DFT results

As measured, AgInTe2 (I-42d) has a formation enthalpy of -123 kJ/mol. PBE+D3 gives AgInTe2 in No. 122 a formation energy per atom of -0.2 eV atom⁻¹. RPBE predicts that zinc blende CuF has a formation energy per atom of -0.8 eV atom⁻¹. Experimentally, RuAl (Pm-3m) has a formation enthalpy of -124.1 kJ/mol (powder, direct synthesis calorimetry). PET-OMATPES (a learned potential that was trained on r2SCAN), at its own relaxed structure and not DFT's predicts that CsCl-type RuAl has a formation energy per atom of -0.7 eV atom⁻¹. When FeSb2S4 (Pnma) is measured, the formation enthalpy is -256.2 kJ/mol, or -0.3793 eV/atom (298.15 K, critical compilation of equilibrium and calorimetric data). LAK predicts that berthierite (FeSb2S4) in No. 62 has a formation energy per atom of -0.4 eV atom⁻¹. Measurements on YRh2 (Fd-3m) find a formation enthalpy of -196 kJ/mol (by direct-synthesis calorimetry). PET-OMat (a learned potential that was trained on PBE), at its own relaxed structure and not DFT's predicts that cubic Laves phase YRh2 has a formation energy per atom of -0.7 eV atom⁻¹. Measurements on Cs2SO4 (Pnma) find a formation enthalpy of -339.4 kcal/mol (298 K). HSE06 gives orthorhombic Cs2SO4 a formation energy per atom of -1.9 eV atom⁻¹. As measured, CdSnAs2 (I-42d) has a formation enthalpy of -60.7 kJ/mol. r2SCAN, corrected for spin-orbit coupling gives chalcopyrite CdSnAs2 a formation energy per atom of -0.2 eV atom⁻¹. In the lab, Na2S (Fm-3m) shows a formation enthalpy of -364.8 kJ/mol (298 K). vdW-DF2 gives antifluorite Na2S in No. 225 a formation energy per atom of -1.3 eV atom⁻¹. Experimentally, TaCl3 (phase not stated) has a formation enthalpy of -130.5 kcal/mol (298 K). revPBE gives TaCl3 in C2/m (remark: it relaxed far from the starting structure) a formation energy per atom of -1.1 eV atom⁻¹. r2SCANh gives K2Ca(CO3)2 in R-3m a formation energy per atom of -2.2 eV atom⁻¹. vdW-DF-cx predicts that KAg2SbS4 in No. 121 has a formation energy per atom of -0.4 eV atom⁻¹. PBE predicts that half-Heusler HfCoSb has a formation energy per atom of -0.7 eV atom⁻¹. In experiments on TiBr2 (P-3m1), the formation enthalpy is -402 kJ/mol (298.15 K). PBEsol predicts that TiBr2 in No. 164 (remark: it relaxed far from the starting structure) has a formation energy per atom of -1.1 eV atom⁻¹. Experimentally, Mn2B (I4/mcm) has a formation enthalpy of -91.6 kJ/mol, or -0.316 eV/atom (tetragonal, 298 K). rev-vdW-DF2 gives tetragonal Mn2B a formation energy per atom of -0.4 eV atom⁻¹. rVV10 gives Zn2P2S6 in No. 12 a formation energy per atom of -0.4 eV atom⁻¹. r2SCANh predicts that Cs2SnI6 in Fm-3m has a formation energy per atom of -1.1 eV atom⁻¹.